According to r2SCAN, Cu₃Ga (I4/mmm) has an E_f of -0.10 eV/atom. At the r2SCAN+SOC level, AlB3N2As2 (Cmm2) shows an atomic volume of 10.7 Å³/atom. According to rVV10, TaN₂F₄ (P1̄) (+1.5% strain applied along the [001] axis) has an atomic volume of 17.0 Å³/atom. At the HSE06 level, HfNi2Si2 (I4/mmm) shows an E_f of -0.81 eV/atom. At the r2SCAN+SOC level, hcp cadmium metal (at p = 1.5 GPa) shows a computed band gap of 0.00 eV. In the lab, Cd (P63/mmc) at ambient pressure shows a band gap of 0 eV (a metal, no gap). According to TM, ordered Mg₀.₇₅Cd₀.₂₅O (C2/m) has an E_f of -2.36 eV/atom. At the PET-OMat-S (machine-learned potential) level, RhPt₂Zn (Cmmm) (remark: without LO-TO splitting) shows a maximum zone-center phonon frequency (no LO-TO splitting) of 212 1/cm. At the HSE06 level, B2 RhAl (Pm-3m) (-2% uniaxial strain along [110]) (remark: without LO-TO splitting) shows a maximum zone-center phonon frequency (no LO-TO splitting) of 309 1/cm. According to PBEsol, SrAgTeCl (P4/nmm) has a conduction-band effective mass of 0.21 m_e. According to PBEsol, germanium diphosphide (GeP₂) (Pa3̄) has an atomic volume of 17.4 Å³/atom. At the r2SCAN level, ScGaAlN3 (P3m1) (+1% uniaxial strain along [1-100]) shows a softest optical mode frequency at q = 0 (negative if unstable) of 128.8 1/cm, a mean phonon thermal conductivity κph at a temperature of 300 K of 9.695 W/(m K), a lattice thermal conductivity perpendicular to the c axis at 300 K of 10.57 W/(m K), a lattice thermal conductivity κL along c at 300 K of 7.938 W/(m K) and a lattice thermal conductivity (κxx + κyy + κzz)/3 at 300 K with one isotope per element of 9.726 W/(m K). According to PBEsol, YScIn₂N₄ (C2/m) (-2.4% biaxial strain parallel to (001)) (remark: without LO-TO splitting) has a maximum zone-center phonon frequency (no LO-TO splitting) of 599 1/cm. According to r2SCAN, La₄GaPS₂ (P2/m) (in the Y₄GaPS₂ lattice) has an electrical resistivity at 300 K of 51.5 μΩ cm. According to r2SCAN, NbZn (P4/mmm) has a D(E) averaged from about 0.2 eV below to about 0.2 eV above EF of 0.428 states/eV per atom, a Fermi velocity averaged over the Fermi surface of 6.400 10⁵ m/s, an intraband plasma frequency ωp (isotropic average) of 5.777 eV, an ωp (basal plane) of 6.647 eV, an unscreened plasma frequency along c of 3.428 eV and a (ρλ)_avg over directions of 10.40 10⁻¹⁶ Ω m². At the HSE06 level, W₂MnSe₄Te₂ (P3m1) (remark: not the ground state) shows a computed band gap of 0.00 eV. At the r2SCAN+rVV10 level, SnSb2Te4 (R-3m) (+1.2% biaxial strain in the (0001) plane) shows an a of 4.385 Å, a c lattice constant of 41.56 Å, a theoretical density of 6.283 g/cm³, an average nearest-neighbor distance of 3.068 Å, a distance from tin to the closest atom in its first coordination shell of 3.141 Å and a longest center-to-vertex distance in the Sn coordination polyhedron of 3.141 Å. When unstrained SnSb2Te4 (R-3m) is measured, a = 4.298, c = 41.57 Å (X-ray diffraction). When unstrained SnSb2Te4 (trigonal, R-3m) is measured, the density is 6.493 g/cm³ (calculated from lattice parameters). According to r2SCAN, BeInAlSe₃S (P1) has an average electronic part of the relative permittivity of 5.809 and a mean long-wavelength refractive index of 2.410. According to PBEsol, Pb₃SnTe₄ (R3̄m) has an E_f of -0.35 eV/atom. According to PBEsol, barium metal (Ba) (Im3̄m) (under biaxial strain of +3% in the (001) plane, other dimensions fixed) has a D(E) averaged from about 0.2 eV below to about 0.2 eV above EF of 1.312 states/eV per atom, a Fermi velocity averaged over the Fermi surface of 3.569 10⁵ m/s, an intraband plasma frequency ωp (isotropic average) of 2.814 eV, an ωp (basal plane) of 2.826 eV, an unscreened plasma frequency along c of 2.789 eV and a (ρλ)_avg over directions of 25.29 10⁻¹⁶ Ω m². According to HSE06, LaRh2Si2N (I4/mmm) (+1.5% biaxial strain in the (100) plane) (remark: without LO-TO splitting) has a maximum zone-center phonon frequency (no LO-TO splitting) of 931 1/cm. According to r2SCAN, HfNb₂O₇ (Pa3̄) (at p = 4 GPa) has a softest optical mode frequency at q = 0 (negative if unstable) of -25.15 1/cm, an average electronic part of the relative permittivity of 3.503, a mean long-wavelength refractive index of 1.872 and a birefringence Δn (ne − no) of 0.000. According to OFR2, Ba2SnNbO6 (Fm-3m) has an atomic volume of 14.8 Å³/atom. According to PBEsol, Rb₂MgSiS₄ (I4̄2m) has an E_f of -1.19 eV/atom. At the PBEsol level, HfZrNbN₂ (R3m) (remark: without LO-TO splitting) shows a maximum zone-center phonon frequency (no LO-TO splitting) of 547 1/cm.